According to MACE-MPA-0 (machine-learned potential), ordered PbS0.5Se0.25Te0.25 in R3m has a bulk modulus of 44 GPa.
At the GGA-PBE level, Al2MoO6 in P4_2/mnm shows a bulk modulus of 207 GPa.
When CoTi (Pm-3m) is measured, the bulk modulus is 154 GPa. At the GGA-PBEsol level, CoTi in Pm-3m shows a bulk modulus of 177 GPa.
According to GGA-PBEsol, CaF2-type nickel disilicide has a bulk modulus of 159 GPa.
At the SevenNet-0 (machine-learned potential) level, WTi3O8 in C222 shows a bulk modulus of 162 GPa.
As measured, Bi (R-3m) has a bulk modulus of 31.3 GPa (293 K). At the PET-OMat-S (machine-learned potential) level, bismuth-I shows a bulk modulus of 28 GPa.
According to r²SCAN, cubic Ca3AsI3 in Pm-3m has a bulk modulus of 33 GPa.
According to PET-OMat-S (machine-learned potential), RuRh4Al5 in P4/m has a bulk modulus of 193 GPa.